DFT results

Crystal; Symmetry; Theory; Result; experiment
PdZn; P213, cubic; DFT-PBE; bulk modulus K 130 GPa; -
K3Sn2I7; I4/mmm, tetragonal; DFT (r2SCAN); net spin moment 0.00 Bohr magnetons per atom; -
V7B6S6; P-31m, trigonal; DFT-PBE; formation energy -0.86 eV/atom; -
Na2CuAlAs2; P-4m2, tetragonal; hybrid DFT (HSE06); theoretical smallest direct gap 0.90 eV; -
C5H6S2Cl2; P21/m, monoclinic; r2SCAN+D4; "ρ 1.75 g/cc; E_hull (compound itself excluded from the hull) 109 meV atom⁻¹"; -
BaNiS2; P4/nmm, tetragonal; r2SCAN+rVV10; "ρ 4.93 g/cc; E_hull (compound itself excluded from the hull) 18 meV atom⁻¹; cohesive energy (E_coh) 4.78 eV/atom; N(E_F) 0.26 per eV per atom"; density = 4.93 g/cm³ (tetragonal, single crystal, from cell volume, X-ray)
Hg3IBr5; Cc, monoclinic; hybrid DFT (HSE06); theoretical smallest direct gap 3.05 eV; -
Cu3Mn4ThO12; Im-3, cubic; PBEsol+DMFT at 600 K, paramagnetic; "effective mass enhancement from dynamical mean-field theory 4.1; DMFT electronic specific heat coefficient per formula unit 300.0 mJ/(mol K²); largest instantaneous local magnetic moment along one axis from DMFT 3.04 μ_B; largest dynamically screened local magnetic moment along a single axis in the paramagnetic phase (DMFT) 2.8 μ_B; DMFT-calculated electronic gap of the paramagnet 0.0 eV"; -
KLuO2; R-3m; r2SCAN+rVV10; "ρ 6.81 g/cc; E_hull (compound itself excluded from the hull) -173 meV atom⁻¹; cohesive energy (E_coh) 5.88 eV/atom"; -
NaRa2IO6; Fm-3m, cubic; hybrid DFT (HSE06); theoretical band gap E_g 4.32 eV; -
Zr5Ga3Si; P63/mcm; DFT (r2SCAN); mean atomic volume 19.3 A^3/atom; -
Ta3SI7; P3m1; r2SCAN+D3; mean atomic volume 30.6 A^3/atom; -
cobalt dioxide (CoO2); P-4m2, tetragonal; r2SCAN+U; mean atomic volume 22.3 A^3/atom; CoO2 (Cm): volume = 10.12 Å³/atom (diffraction)
PdClF; I41, tetragonal; r2SCAN+rVV10; formation energy -1.02 eV/atom; -
Fe2O3·5H2O; C2; r2SCAN+rVV10; formation energy -1.14 eV/atom; -
LiCaLaP2; Cmc21, orthorhombic; DFT (r2SCAN); formation energy -1.38 eV/atom; -